[r2SCAN+D3(BJ)-ATM] Ag2Se4SiZn (space group I-4): calculated band gap = 1.44 eV
[HSE06 hybrid DFT] AgCl3Mg (space group P-31m), +1.2% biaxial strain in the (11-20) plane: calculated band gap = 4.58 eV
[mTASK] Cu2MgRh (space group I-4m2): calculated band gap = 0.00 eV
[DFT-LDA] GaP (space group P42/mnm): calculated band gap = 0.98 eV; vs measured: GaP (cubic, F-43m): band gap 2.26 eV (300 K)
[WC] Sc3S4 (space group C2/m): calculated band gap = 0.00 eV
[evGW0@PBEsol] GeHf2O8Sn (space group C222): calculated band gap = 5.10 eV
[HSE06 hybrid DFT] Cu3In2Mg (space group P-3m1): calculated band gap = 0.00 eV
[HISS] cubic O2Sn (space group Pa-3), +1.5% shear strain between [110] and [001]: calculated band gap = 4.07 eV; vs measured: unstrained O2Sn (phase not stated): band gap 3.5 eV (before swift heavy ion irradiation)
[HSE06 hybrid DFT] PbTiSe3 (space group P4mm): calculated band gap = 0.73 eV
[MGGAC] Ga2Al2N3P (space group P3m1): calculated band gap = 0.00 eV
[HSE06 hybrid DFT] Al2Au2Sr (space group I4/mmm): calculated band gap = 0.00 eV
[BEEF-vdW] Cu3InGa2Te6 (space group Cm): calculated band gap = 0.00 eV
[PBEsol+DMFT] Hf2N4VZr (space group Pmm2), on the lattice of Hf2ZrTaN4: calculated band gap = 0.00 eV
[N12] ScSb (space group P63/mmc), at 1 GPa: calculated band gap = 0.00 eV
[HSE06 hybrid DFT] IrMnRu2V2 (space group I4/mmm) (remark: not the ground state): calculated band gap = 0.00 eV
[DFT (PBEsol)] hexagonal diamond Si (space group P63/mmc), -3% biaxial strain in the (10-10) plane: calculated band gap = 0.00 eV; vs measured: unstrained Si (4-layer polytype, P63/mmc): band gap 1.2 eV (optical transmission)
[r2SCAN+rVV10] B19 IrW, -2.25% biaxial strain in the (010) plane: calculated band gap = 0.00 eV
[HSE06 hybrid DFT] AuCaRuSi2 (space group I-4m2): calculated band gap = 0.00 eV
[DFT (PBEsol)] FrInS2 (space group C2/c): calculated band gap = 2.24 eV
[LDA (VWN)] beta-MoB2 (space group R-3m): calculated band gap = 0.00 eV; vs measured: MoB2 (hexagonal, P6/mmm): band gap 0 eV (metallic, no gap)
[HSE06+D3] BiISe (space group P6_3mc): calculated band gap = 2.14 eV; vs measured: BiISe (SbSI type, Pnma): band gap 1.32 eV
[HSE06 hybrid DFT] NiPtRu4 (space group Cmmm): calculated band gap = 0.00 eV
[HISS+SOC] Al4In3P7 (space group R3m), on the lattice of In3Al4As7: calculated band gap = 2.35 eV
[DFT (PBEsol)] HgO6Si2Zn (space group R3): calculated band gap = 1.97 eV
[HSE06 hybrid DFT] C6MoSi2W3 (space group P3m1): calculated band gap = 0.00 eV
[r2SCAN+rVV10+SOC] GeSe (space group R-3m) (remark: doubtful: the gap is so narrow that the bands may be crossed or inverted): calculated band gap = 0.09 eV; vs measured: GeSe (orthorhombic, Pnma): band gap 1.16 eV
[HISS] Ga3AsBi2 (space group I-4m2), on the lattice of Ga3AsSb2: calculated band gap = 0.00 eV
[r2SCAN meta-GGA] L10 MnPd: calculated band gap = 0.00 eV
[HSE06 hybrid DFT] Cu3Ge (space group I4/mmm): calculated band gap = 0.00 eV
[HSEsol] OV (space group P4/nmm), +0.75% shear strain between [100] and [001]: calculated band gap = 0.00 eV
[HSE06 hybrid DFT] At3CsK2 (space group P-3m1): calculated band gap = 3.87 eV
[SOGGA11-X] AgGa3P2Se2 (space group P-4m2): calculated band gap = 3.48 eV